Calculated properties

[PBEsol0] Hf3Pt3Ge2C (I-4m2), fixed Ti3Pt3Ge2C cell: calculated lowest direct band-gap energy E_dir = 1.658 eV
[GW (G0W0 from r2SCAN)] ordered Sn0.25Si0.75 (Pmmn), -0.75% biaxial strain parallel to (010): calculated lowest direct band-gap energy E_dir = 0.987 eV
[PBEsol] KLaIn2I5Cl (P1): calculated lowest direct band-gap energy E_dir = 2.286 eV
[HSE06] delafossite CuGaO2 (R-3m), +0.8% uniaxial strain along [0001]: calculated lowest direct band-gap energy E_dir = 3.755 eV [expt.: unstrained CuGaO2 (Pna21): band gap 1.47 eV (powder, diffuse reflectance absorption edge)]